Simulation summary

[B3LYP] cadmium indium oxide (No. 111): V/N = 18 Å³ per atom [lab value: CdIn2O4 (Fd-3m): volume = 13.75 Å³/atom (diffraction)]
[PBEsol] Mn3Co4Ru2Bi3 (No. 44): DOS within ~0.4 eV of E_F = 0.553 states/eV per atom, spin polarization near the Fermi level = 27.23 %, highest zone-center phonon frequency of the computed cell = 221.3 cm⁻¹, highest spin moment of any atom = 3.522 Bohr magnetons, mixing energy relative to MnRu2Bi and MnCo2Bi in the Fm-3m structure = 24.23 meV/atom